Calculated properties

Task: estimate the r2SCAN meta-GGA result for V3Fe3Sn4 (P3m1).
Answer: density 7.43 g/cm³, energy above competing phases 65 meV/atom, cohesive energy 4.14 eV/atom and states at Fermi level 0.47 per eV per atom

Q: What does PBEsol+DMFT at 600 K with a fixed double counting give for Mo₂MnB₂ (P4/mbm, no. 127) (double counting: fixed, kelvin: 600)?
A: The magnetic ions' share of the states at the poorer edge of the gap by DMFT, taken as 0 if there is no gap or a wide band sets it is 0.00 %.

Task: estimate the diffusion Monte Carlo on cohesion (with LDA's fixed nodes) result for Be₄SiP₄ (P-42m, no. 111).
Answer: cohesive energy by diffusion Monte Carlo 3.83 eV per atom

Task: estimate the r2SCAN meta-GGA result for Sc₄BBi₂ (P-3m1, no. 164).
Answer: formation energy -0.7 eV per atom

Task: estimate the r2SCAN meta-GGA result for Co₂PdPtGe₂ (P2₁/m, no. 11).
Answer: density 11.68 g/cm³, energy above competing phases 126 meV/atom, cohesive energy 4.69 eV/atom and states at Fermi level 0.34 per eV per atom

Task: estimate the r2SCAN meta-GGA result for Mn₂IrAl (F-43m, no. 216).
Answer: density 9.87 g/cm³, energy above competing phases 18 meV/atom, cohesive energy 4.83 eV/atom and states at Fermi level 0.57 per eV per atom

Q: What does r²SCAN+rVV10 give for MgB4O6F2 (P41212)?
A: The volume is 9 Å³ per atom.

Q: What does r2SCAN meta-GGA give for ScCo2BeB2 (P6/mmm)?
A: The bulk modulus is 186 GPa.

Task: estimate the r2SCAN meta-GGA result for Cs₃AgI₂ (P-3m1, no. 164).
Answer: magnetic moment 0.0 μB per atom

Q: What does r²SCAN+rVV10 give for Nb₃As₄ (I-43d, no. 220)?
A: The density is 7.94 g/cm³, the energy above competing phases is 415 meV/atom, the cohesive energy is 4.98 eV/atom and the states at Fermi level is 0.73 per eV per atom.

Task: estimate the r²SCAN+U result for Cu₃Mg₂AlO₈ (P4₃32, no. 212).
Answer: energy above competing phases 53 meV/atom

Q: What does r2SCAN meta-GGA give for LiTaWN₄ (P-1, no. 2)?
A: The volume is 13 Å³ per atom.

Q: What does r2SCAN meta-GGA give for CaCd₃Zn₄Al₄As₄S₈ (R3m, no. 160)?
A: The formation energy is -0.9 eV per atom.

Task: estimate the r2SCAN meta-GGA result for HfV₂Co (R3m, no. 160).
Answer: magnetic moment 0.2 μB per atom

Q: What does r²SCAN+U give for NiWO4 (P21212)?
A: The volume is 11 Å³ per atom.
Experiment gives NiWO4 (P2/c) a volume of 10.65 Å³/atom (diffraction).

Task: estimate the r2SCAN meta-GGA result for Co₁₅Ni₂Pd (P-62m, no. 189).
Answer: formation energy 0.0 eV per atom

Q: What does r²SCAN+U give for MnPdF4 (R-3)?
A: The shear modulus is 36 GPa and the Young's modulus is 99 GPa.

Q: What does r2SCAN meta-GGA give for MgCoCu (P-4m2)?
A: The largest atomic moment is 1.79 μB, the magnetisation is 0.44 T, the size of the spin polarisation at Fermi level is 45 % and the lead of parallel spins over the best other order is 12 meV per magnetic atom.

Q: What does r²SCAN+rVV10 give for Li3CuTe2 (P-4m2)?
A: The formation energy is -0.8 eV per atom.

Q: What does DFT (PBEsol) give for ZrMoGa₃ (C2/c, no. 15)?
A: The formation energy is -0.3 eV per atom.

Task: estimate the r2SCAN meta-GGA result for Nb5N4 (Pm).
Answer: magnetic moment 0.0 μB per atom

Task: estimate the DFT (PBEsol) result for TiBe (Pm-3m, no. 221).
Answer: shear modulus 79.7 GPa and Young's modulus 199 GPa

Task: estimate the r2SCAN meta-GGA result for SrCuScF₆ (P-1, no. 2) (remark: the magnetic order is undecided).
Answer: magnetic moment 0.0 μB per atom

Task: estimate the r2SCAN meta-GGA result for Sc₇Si₃ (P312, no. 149) (remark: the magnetic order is undecided).
Answer: largest atomic moment 0.29 μB, magnetisation 0.02 T and size of the spin polarisation at Fermi level 3 %

Task: estimate the r²SCAN+U result for MnSn(PO4)2 (P21/m).
Answer: magnetic moment 0.0 μB per atom

Q: What does r2SCAN meta-GGA give for Mg₂Mn (P4/nmm, no. 129)?
A: The largest atomic moment is 3.81 μB, the magnetisation is 0.00 T, the size of the spin polarisation at Fermi level is 0.00 % and the lead of parallel spins over the best other order is -56.4 meV per magnetic atom.

Q: What does r2SCAN meta-GGA give for CaPt₃O₆ (Cmmm, no. 65)?
A: The magnetic moment is 0.0 μB per atom.

Task: estimate the r2SCAN meta-GGA result for Y₃V₄Ni₂ (Fddd, no. 70).
Answer: largest atomic moment 1.82 μB, magnetisation 0.00 T, size of the spin polarisation at Fermi level 0.00 % and lead of parallel spins over the best other order -92.2 meV per magnetic atom

Task: estimate the r2SCAN meta-GGA result for Ti₂Zn₃Si (C2/c, no. 15).
Answer: volume 15 Å³ per atom

Q: What does r2SCAN meta-GGA give for RaOs₂O₆ (P2₁2₁2₁, no. 19)?
A: The shear modulus is 71 GPa and the Young's modulus is 174 GPa.

Q: What does r2SCAN meta-GGA give for Li₆O₂(O₂) (C2/m, no. 12)?
A: The calculated least direct gap is 3.43 eV.

Q: What does r²SCAN+D4 give for P₄S₁₀ (R3, no. 146)?
A: The calculated band gap is 2.9 eV.